[DFT-PBEsol] ZnAgCu in P3m1 (remark: doubtful): ρ(300 K) = 4.5 μΩ-cm
[PET-MAD-S 1.6 (machine-learned potential)] Hf-Ga compound Hf3Ga5 in Pmmm: frequency of the lowest Γ-point optical mode (negative values denote imaginary frequencies) = 81.49 cm^-1
[DFT-PBEsol] NaHgBiF6 in P3 (remark: without LO-TO splitting): maximum zone-center phonon frequency (no LO-TO splitting) = 393 cm^-1
[DFT-HSE06] Cd3Mg2S3Te2 in R3m, +1.6% strain applied along the [11-20] axis: computed electronic band gap = 1.00 eV
[MS0] indium gallium aluminum nitride InGaAl2N4 in I-4, (001) in-plane biaxial strain of +1.5%: cell volume per atom = 11.9 Å³ per atom
[DFT-PBEsol] W5Ag in Cmmm, +1% biaxial strain in the (001) plane: cell volume per atom = 16.1 Å³ per atom
[HISS] A15 AuNb3, (111) in-plane biaxial strain of +1.5%: average DOS within approximately ±0.2 eV of the Fermi level = 1.107 states/eV per atom, ΔE vs. the undeformed cell = 5.396 meV atom⁻¹, ⟨σ∥⟩ (tension positive) = 3.561 GPa
[r2SCAN+D3(BJ)] magnesium titanium oxide Mg2TiO4 in C2/m: computed Eg^dir = 3.134 eV
[DFT-r2SCAN] InPS3Se in P1, +3% uniaxial strain along [001], other dimensions held: static dielectric constant ε0 = 8.6
[PET-OMat-S (machine-learned potential)] lanthanum gallium selenide LaGaSe2 in Pmc2_1: formation enthalpy = -1.40 eV atom⁻¹
[r2SCAN+rVV10] D03 Mn3Si (remark: doubtful: the run may have ended in a false, metastable or unconverged electronic or spin state): maximum atom-resolved spin moment = 1.700 μ_B [experimental value: ordered moment 1.72 μB (for Mn, the larger of two Mn sites' moments, at a low temperature, by neutron diffraction, on a single crystal)]
[DFT-HSE06] SiGe3N4O2 in P1 (remark: doubtful: it includes the strain energy of another functional's geometry): mixing energy relative to Ge2N2O and Si2N2O in the Cc structure = -4.442 meV atom⁻¹
[DFT (LDA)] ZnCu2GeS3Te in Cm, +3% shear, axes [001] and [010]: ΔE vs. the undeformed cell = 2.120 meV atom⁻¹, σ_shear = 1.156 GPa
[MACE-MPA-0 (machine-learned potential)] rock-salt ZrN, +6.75% shear, axes [001] and [110] (remark: without LO-TO splitting): maximum zone-center phonon frequency (no LO-TO splitting) = 414 cm^-1
[DFT-r2SCAN] NbSi4GeC4 in Cm: average DOS within approximately ±0.2 eV of the Fermi level = 0.257 states/eV per atom
[N12] tin silicide SnSi2 in P3m1, (0001) in-plane biaxial strain of +3.6%, no out-of-plane cell relaxation (remark: doubtful: the gap is so narrow that the bands may be crossed or inverted): computed Eg^dir = 0.079 eV